Compound & Space group & System & Theory & Remark & Result & experiment \\
\hline
cubic S$_3$Sb$_2$Y$_4$ & No. 215 & - & r2SCAN & doubtful: the gap is so narrow that the bands may be inverted & mean electron effective mass 0.13 m_e & - \\
orthorhombic AlAsGa$_2$P$_2$ & No. 44 & - & PBEsol & - & shear modulus (Hill average) 47.40 GPa; Young's modulus (Hill average) 118.8 GPa; hole mass (harmonic mean over directions) 0.218 m_e & - \\
tetragonal BrClLi$_6$O$_2$ & No. 123 & - & PBEsol+D3(BJ) & without LO-TO splitting & highest zone-center phonon frequency 622 cm-1 & - \\
alpha-GaN & - & - & GW (G0W0@PBE) & - & calculated band gap 2.93 eV & band gap = 3.4 eV (wurtzite, optical) \\
cubic aluminum gallium phosphide Al$_3$GaP$_4$ & No. 215 & -0.75% uniaxial strain along [001] & HSE06@PBE & - & calculated band gap 2.24 eV & - \\
monoclinic rubidium vanadium oxide RbV$_4$O$_8$ & No. 8 & - & PBE+U & - & volume 12.0 Å³/atom & - \\
cubic scandium cobalt germanide Sc$_4$Co$_7$Ge$_6$ & No. 229 & - & PBE & - & net magnetic moment 0.00 μB/atom & - \\
tetragonal lanthanum iron aluminum oxide La$_2$FeAlO$_6$ & No. 123 & - & CHGNet 0.3.0 (machine-learned potential) & - & bulk modulus 173 GPa & - \\
monoclinic calcium tin oxide CaSn$_3$O$_4$ & No. 8 & at 2 GPa & rev-vdW-DF2 & - & volume 16.4 Å³/atom & - \\
tetragonal AsIn$_3$P$_2$ & No. 119 & - & HSE06 & - & calculated smallest direct gap 1.022 eV & - \\
tetragonal RhCuAl$_4$ intermetallic & No. 97 & +1.2% uniaxial strain along [001] & revPBE & doubtful & density of states within about 0.2 eV of the Fermi level 0.383 states/eV per atom & - \\
ε-Lu$_2$S$_3$ & - & +2% uniaxial strain along [11-20] & rSCAN & - & hole mass (harmonic mean over directions) 0.523 m_e & - \\
hcp Y & - & +1.5% uniaxial strain along [11-20] & LDA & - & volume 30.3 Å³/atom & unstrained Y (P63/mmc): volume = 33.18 Å³/atom (diffraction) \\
orthorhombic AsCoPdSb & No. 25 & -1.2% biaxial strain in the (001) plane & r2SCAN & - & density of states within about 0.2 eV of the Fermi level 0.533 states/eV per atom; energy relative to the unstrained cell 2.639 meV/atom; mean in-plane stress, positive in tension -2.039 GPa & - \\
GeSbScTe$_4$ & - & 2D sheet & PBE & - & mean distance to the nearest neighbour 2.908 Å; height between the outermost atoms 11.41 Å; lattice constant a 4.182 Å; mean distance from the Sc site to its 6 nearest neighbours 2.956 Å & - \\
double perovskite AlO$_6$SbSr$_2$ & - & at 5 GPa & PBE & - & volume 11.8 Å³/atom & - \\